## β-Ge3N4 (P63/m)
MACE-MPA-0 (machine-learned potential) results
average volume per atom: 12.7 Å^3/atom

## In2Sn (P63/mmc)
LDA results
remark: doubtful: it includes the strain energy of another functional's geometry
formation enthalpy: 0.04 eV atom⁻¹

## Al2NP (R3m), at p = 5 GPa
HSE06 results
theoretical bandgap energy: 0.33 eV

## Y3GaAl2N6 (P3m1)
r2SCAN+SOC results
theoretical bandgap energy: 2.25 eV

## Mg3Pt2Au (P4/mmm), +1.5% (110) biaxial strain, out-of-plane dimension fixed
r2SCAN results
frequency of the lowest Γ-point optical mode (negative values denote imaginary frequencies): 53.88 cm⁻¹

## SrPdSiGe2 (Fmm2)
vdW-DF3-opt1 results
average DOS within approximately ±0.4 eV of the Fermi level: 0.345 states/eV per atom

## Fe4Al3GaGe4 (I4mm)
PBEsol results
aggregate compressional wave velocity VP: 6.186 km/s
polycrystalline shear wave velocity: 3.515 km/s
Debye characteristic temperature from elastic data: 483.0 K

## SnAs (P63/mmc)
AM05 results
remark: doubtful
mean Fermi speed: 9.596 10⁵ m/s

## Y2Ge2O7 (yttrium pyrogermanate) (C2/m), biaxially strained by +2% in the (001) plane
PBEsol+SOC results
average volume per atom: 14.2 Å^3/atom
measured: unstrained Y2Ge2O7 (P43212): volume 13.01 Å³/atom (295 K, diffraction)

## K3CuAg2C6 (C2/m)
PET-MAD-S 1.6+D3(BJ) (machine-learned potential) results
polycrystalline shear wave velocity: 2.402 km/s
Debye characteristic temperature from elastic data: 281.7 K

## In2PbBr2I2 (C2/m), +2.4% (100) biaxial strain, out-of-plane dimension fixed
PBEsol results
theoretical bandgap energy: 1.28 eV

## Ca2SnGeSe4 (P2/m)
r2SCAN results
formation enthalpy: -1.23 eV atom⁻¹

## Y2CN2O2 (P-3m1), +3% biaxial strain in the (0001) plane
r2SCAN results
remark: without LO-TO splitting
highest phonon wavenumber at q = 0 (without LO–TO splitting): 2142 cm⁻¹

## BeCd2ZnS4 (R3m), -1.2% uniaxial strain along [11-20]
PBEsol results
ΔE vs. the undeformed cell: 0.593 meV atom⁻¹
stress along the uniaxial loading direction (positive for tension): -0.774 GPa

## TaV2Ru (F-43m)
PET-OMat-S (machine-learned potential) results
bulk modulus B0: 216 GPa

## MoNi5 (Cmmm)
HSEsol results
average DOS within approximately ±0.2 eV of the Fermi level: 0.440 states/eV per atom

## In7Zn2 (P-31m), on the lattice of In7Pb2
HSE06 results
remark: doubtful
average DOS within approximately ±0.2 eV of the Fermi level: 0.513 states/eV per atom

## PbO (lead(II) oxide) (Pnma)
LDA (VWN) results
theoretical bandgap energy: 1.65 eV
measured: PbO (litharge (α, tetragonal), P4/nmm): band gap 1.9 eV

## SrRuP (P4/nmm), biaxially strained by -1.6% in the (001) plane
SevenNet-0 (machine-learned potential) results
frequency of the lowest Γ-point optical mode (negative values denote imaginary frequencies): 64.76 cm⁻¹

## Al4SeS3Cl4 (P1)
revTPSS results
directionally averaged hole effective mass (harmonic mean): 2.008 m_0

## TlCdRhBr6 (P312)
PBEsol results
average volume per atom: 31.3 Å^3/atom

## RbMgSbI6 (P312), at p = 2 GPa
PBEsol results
average volume per atom: 38.8 Å^3/atom

## Ba4Sn3GeO12 (P1)
HSE06 results
theoretical bandgap energy: 4.06 eV

## CuPd (P3m1)
r2SCAN results
average volume per atom: 13.4 Å^3/atom
measured: CuPd (Pm-3m): volume 13.34 Å³/atom (diffraction)